According to r2SCAN, WCo5Ga4 (P4/mmm) has a resistivity times mean free path along worst axis of 44.6 ×10⁻¹⁶ Ω m² and a spin polarisation of current of 1 %.

At the r2SCAN level, Sr3Pd3Al (C2/m) shows a mean Bader basin volume (Sr) of 21.2 Å³, a mean Bader basin volume (Pd) of 34.7 Å³ and a mean Bader basin volume (Al) of 12.7 Å³.

According to r²SCAN shifted to the HSE06 gap, Ba3SrY2Sb2O12 (R3) has a refractive index at long wavelengths of 1.92, an electronic permittivity of 3.67, a refractive index at 589 nm of 1.95, a birefringence at long wavelengths of 0.008, a birefringence at 589 nm of 0.009 and a Abbe number of 47.

According to r2SCAN, Rb2Pb(OH)6 (R-3) has a field gradient Vzz (O) of -11.2 ×10²¹ V/m², a field gradient's asymmetry (O) of 0.86, a quadrupole coupling size (O) of 6.96 MHz, a highest NQR line (O) of 1.88 MHz, a field gradient Vzz (H) of 3.70 ×10²¹ V/m² and a field gradient's asymmetry (H) of 0.05.

According to r2SCAN, La3Cu4Ga4 (Immm) has a nearest neighbours (Cu–Ga) of 2.45 Å and a nearest neighbours (La–Cu) of 3.22 Å.

At the r2SCAN level, Ni5AuTe8 (F-43m) shows a nearest neighbours (Ni–Te) of 2.51 Å and a nearest neighbours (Au–Te) of 2.64 Å.

At the r2SCAN level, Ag3F7Mg (#12) shows an elastic constant (C11) of 79.2 GPa, an elastic constant (C12) of 56.9 GPa, an elastic constant (C13) of 39.4 GPa, an elastic constant (C22) of 131 GPa, an elastic constant (C23) of 65.4 GPa and an elastic constant (C33) of 85.5 GPa.

According to r²SCAN+U, MnNaO4Pd (#74) has a mean electron mass of 0.95 m_e.

At the r²SCAN+U level, Mg30TiVO32 (P4/mmm) shows a field gradient Vzz (Ti) of -5.40 ×10²¹ V/m², a field gradient's asymmetry (Ti) of 0.22, a quadrupole coupling size (Ti) of 32.2 MHz, a highest NQR line (Ti) of 6.88 MHz, a field gradient Vzz (V) of -1.33 ×10²¹ V/m² and a field gradient's asymmetry (V) of 0.15.

According to r²SCAN+rVV10, As2SnTe4 (#63) has a mean Bader basin volume (Sn) of 27.0 Å³, a mean Bader basin volume (As) of 20.5 Å³ and a mean Bader basin volume (Te) of 34.1 Å³.

At the r²SCAN+U level, CNa2O7PV (#4) shows an electron mass (along b) of 3.1 m_e.

According to r²SCAN shifted to the HSE06 gap, MoN4Sr3 (#15) has a refractive index at 589 nm (nearly perpendicular to the bc plane) of 2.37, a refractive index at 589 nm (at 4° from c) of 2.38 and a refractive index at 589 nm (along b) of 2.42.

At the r²SCAN+rVV10 level, BaBi2SSc2 (#123) shows a states at the Fermi level per eV per atom of its element (Ba 5d) of 0.24, a states at the Fermi level per eV per atom of its element (Sc 3d) of 0.70, a states at the Fermi level per eV per atom of its element (Bi 6s) of 0.021, a states at the Fermi level per eV per atom of its element (Bi 6p) of 0.20 and a states at the Fermi level per eV per atom of its element (S 3p) of 0.047.

At the r2SCAN level, Nb2PtTi (#131) shows a width of hyperbolic range of 0.00 eV and a mean interband ε2 from 800 to 2500 nm of 62.

According to r²SCAN+U, O2V (#1) has an electrons per atom (filled shells, V 3d) of 2.9, a band centre from the valence band top (filled shells, V 3d) of -3.74 eV, an electrons per atom (filled shells, O 2p) of 4.9 and a band centre from the valence band top (filled shells, O 2p) of -4.18 eV.

According to r²SCAN+rVV10, Ba6Po5Se (#12) has a nearest neighbours (Ba–Se) of 3.40 Å and a nearest neighbours (Ba–Po) of 3.52 Å.

At the r2SCAN level, C4NTi5 (#166) shows a field gradient Vzz (N) of -0.58 ×10²¹ V/m², a field gradient's asymmetry (N) of 0.00, a quadrupole coupling size (N) of 0.286 MHz and a highest NQR line (N) of 0.215 MHz.

At the r2SCAN level, Y(SO4)(OH) (P21/c) shows a nearest neighbours (H–O) of 0.97 Å, a nearest neighbours (S–O) of 1.46 Å and a nearest neighbours (Y–O) of 2.25 Å.

At the r2SCAN level, CeHS (#194) shows a mean Bader charge (Ce) of 1.85 e, a mean Bader charge (H) of -0.59 e and a mean Bader charge (S) of -1.26 e.

According to HSE06, K3CmSb2O6 (#164) has a calculated least direct gap of 3.91 eV and a calculated band gap with spin-orbit coupling of 3.15 eV.

According to r2SCAN, TaAu2 (I4/mmm) (remark: metallic, and in good metals electrons carry most of the heat) has an electronic thermal conductivity by Wiedemann Franz at 300 K of 71 W/(m K), a bulk over shear modulus of 3.32, a longitudinal sound speed of 3.74 km/s, a transverse sound speed of 1.73 km/s, a mean sound speed of 1.95 km/s, a Debye temperature of 224 K and a minimum lattice thermal conductivity of 0.60 W/(m K).

At the r2SCAN level, Al8HfY3 (#156) shows a volume of 19.4 Å³/atom.

At the r²SCAN+rVV10 level, AsOF3 (P1) shows an elastic constant (C11) of 90.4 GPa, an elastic constant (C12) of 8.9 GPa, an elastic constant (C13) of 30.5 GPa, an elastic constant (C22) of 35.7 GPa, an elastic constant (C23) of 2.7 GPa and an elastic constant (C33) of 27.3 GPa.

According to r²SCAN+U, Na5V3Cl12 (P-62m) has a spin polarisation of current of 100 %.

According to r²SCAN+rVV10, Ca2InBiSb (P21/m) has a shear modulus of 23.1 GPa, a Young's modulus of 58.8 GPa, a Poisson ratio of 0.27, a density of 5.70 g/cm³, a hydrostatic bulk modulus of 42.9 GPa and a universal anisotropy index of 0.41.

At the r2SCAN level, Ir12La2P7 (#174) shows a unscreened plasma energy of free electrons of 1.84 eV, a least unscreened plasma energy over polarisations of 1.68 eV, a sunlight absorbed by an opaque piece of 50 %, a daylight through a 10 nm film of 22 %, a width of hyperbolic range of 0.00 eV and a mean interband ε2 from 800 to 2500 nm of 24.

According to r2SCAN, LaLi2LuPd2Sn2 (#115) has a nearest neighbours (Lu–Pd) of 2.86 Å, a nearest neighbours (Pd–Sn) of 2.86 Å, a nearest neighbours (Li–Lu) of 2.89 Å, a nearest neighbours (Li–Sn) of 2.89 Å and a nearest neighbours (Li–La) of 3.01 Å.

At the r2SCAN level, AuMgPdPt (#47) shows a quadrupole coupling size (Pd) of 61.4 MHz and a highest NQR line (Pd) of 17.9 MHz.

At the r2SCAN level, TaMo7 (Cmmm) shows a colour CIELAB (L*) of 81, a colour CIELAB (a*) of 0.00, a colour CIELAB (b*) of -1 and a colour CIELAB (C*) of 1.

At the r2SCAN level, La2Pd4Zn5 (#69) shows a mean Bader basin volume (La) of 22.6 Å³, a mean Bader basin volume (Pd) of 20.9 Å³ and a mean Bader basin volume (Zn) of 15.9 Å³.

At the r²SCAN+U level, trigonal B7Fe3IO13 boracite shows a volume of 9.6 Å³/atom. Experiment gives B7Fe3IO13 (F-43c) a volume of 9.52 Å³/atom (diffraction).

According to r2SCAN, CuLi2Sn2 (#141) has a states at the Fermi level per eV per atom of its element (Cu 3d) of 0.10, a states at the Fermi level per eV per atom of its element (Sn 5s) of 0.037 and a states at the Fermi level per eV per atom of its element (Sn 5p) of 0.49.